Within MACE-MPA-0 (machine-learned potential), Al7P2As2Sb3 (R3m) is found to have a min. optical phonon freq. at Γ (imag. as negative) of 33.28 cm^-1.

InMn5 (#65) was studied in PBEsol+DMFT, where its largest local d moment surviving at long times in the paramagnet equals 3.186 Bohr magnetons and its largest instantaneous d-shell moment m_inst equals 3.415 Bohr magnetons.

Within rMS-RPBEl, In5MnLa (#123) (ε_biax = -0.5% in the (100) plane) is found to have a DOS within ~0.2 eV of EF of 0.540 states/eV per atom, a spin polarization near the Fermi level of -17.88 % and a maximum site-projected spin moment of 3.345 Bohr magnetons.

CaAu4In2 (I4/mmm) (-2% biaxial strain in the (100) plane) was studied in HSE06 hybrid DFT, where its DOS within ~0.2 eV of EF equals 0.264 states/eV per atom.

Co2Fe3Mn2 (#107) was studied in DFT (PBEsol) (remark: doubtful), where its heat of formation equals 0.02 eV per atom.

Experiment gives VP (P63/mmc) a volume of 13.62 Å³/atom (diffraction). vanadium monophosphide (VP) (#109) was studied in SOGGA11, where its volume equals 14.1 Å3/atom.

Within r2SCAN+D3(BJ), Sn4NbS6Se4 (#156) (strained +2.4% in shear between [11-20] and [1-100]) is found to have a mean nearest-neighbour (NN) spacing of 2.582 Å, a minimum distance from Nb to its nearest neighbors of 2.517 Å and a maximum first-shell bond length around niobium of 2.672 Å.

Ag5MgSr (#119) was studied in r2SCAN meta-GGA, where its volume equals 20.7 Å3/atom.

Ti2HfYN4 (#10) was studied in PET-OMat-S (machine-learned potential), where its GH equals 146.2 GPa, its Young's modulus (Voigt–Reuss–Hill average) equals 359.4 GPa, its polycrystalline Poisson's ratio ν (Hill average) equals 0.229, its polycrystalline longitudinal sound velocity equals 7.336 km s⁻¹, its shear sound speed (polycrystalline) equals 4.350 km s⁻¹ and its θD from elastic constants equals 640.0 K.

VPd3 (Pm-3m) (spins tetrahedral) was studied in DFT (PBEsol), where its DOS within ~0.4 eV of EF equals 1.181 states/eV per atom, its maximum site-projected spin moment equals 1.250 Bohr magnetons and its total energy difference ΔE relative to the FM-initialised state equals 79.73 meV per V atom.

Sr2SiH8 (#12) was studied in GW (G0W0@r2SCAN), where its computed electronic band gap equals 4.85 eV.

CoCuAl6 (P-6m2) was studied in PET-OMat-S (machine-learned potential), where its second-order elastic constant C11 equals 132.4 GPa, its second-order elastic constant C12 equals 142.0 GPa, its second-order elastic constant C13 equals 53.44 GPa, its second-order elastic constant C33 equals 184.2 GPa and its second-order elastic constant C44 equals 25.51 GPa.

Within r2SCAN meta-GGA, ZnPbSe2 (#122) (remark: doubtful) is found to have a CBM effective mass of 0.42 m_e.

Within optB86b-vdW, In3CuPt2La3 (#189) (remark: doubtful: it includes the strain energy of another functional's geometry) is found to have a heat of formation of -0.84 eV per atom.

Within PET-OMat-S+D3(BJ) (machine-learned potential), In4HgAs4Se (#160) (strained +0.75% in shear between [0001] and [1-100]) is found to have an E_strained − E_unstrained of 0.078 meV per atom and a shear component of the stress tensor of 0.131 GPa.

Within DFT (PBEsol), Cu2SrSiTe4 (#23) (remark: doubtful: it relaxed to a cell whose proportions differ from the given one's by over 8%) is found to have a min. optical phonon freq. at Γ (imag. as negative) of -59.43 cm^-1.